formula; space group; system; functional; remark; electron affinity [eV]; lab value
Sb4SSeTe4; Pm; 2D sheet, 2 layers thick; PBEsol+D3(BJ); doubtful; 5.16; -
rhombohedral WS2; -; 2D sheet, 3 layers thick; optB88-vdW; doubtful; 4.36; -
InGaP2(11-20) surface; P3m1; 8.0 Å slab; HSE06@PBE; -; 3.46; -
orthorhombic GeS; Pnma; sheet, 1 layer; HSE06@PBE; -; 3.03; GeS (Pnma): electron affinity = 4.11 eV (photoemission ionisation energy minus band gap)
Sn3SiS8; -; Si(Sn) (q = 0) defect (site 1 of 2) in a sheet, 24 atoms per supercell; LDA; -; 5.70; -
WSTe; P-3m1; 2D sheet, 1L; PBE+D3(BJ); doubtful; 4.41; -
CuPt-ordered Ga2PAs(11-20) surface; -; 7.8 Å slab; PBEsol; -; 4.14; -
Sb2Se2Te; R-3m; 2D sheet, 2 layers thick; PBE+D3(BJ); -; 4.67; -
BiBr3; C2/m; 2D sheet, 1L; PBE+D4; -; 4.18; -
SnGeSe2; -; 2D sheet; HSE06; doubtful; 3.53; -
SnGe3Te4(010) surface; Cm; 10.6 Å slab; PBEsol; -; 4.24; -
wurtzite AgBr(11-20) surface; P63mc; 8.7 Å slab; r²SCAN; -; 4.24; AgBr (Fm-3m): electron affinity = 3.5 eV (approximate value)
beta-PbF2(111) surface; -; 13.8 Å slab; PBE; -; 2.42; -
CaH2O2; P-3m1; sheet, 1 layer; r²SCAN+D3(BJ); -; 0.75; -
HfSnO4; P21/m; (010) surface, 6.9 Å film; revPBE; -; 3.76; -
B2CS; -; 2D sheet; PBEsol; doubtful; 3.61; -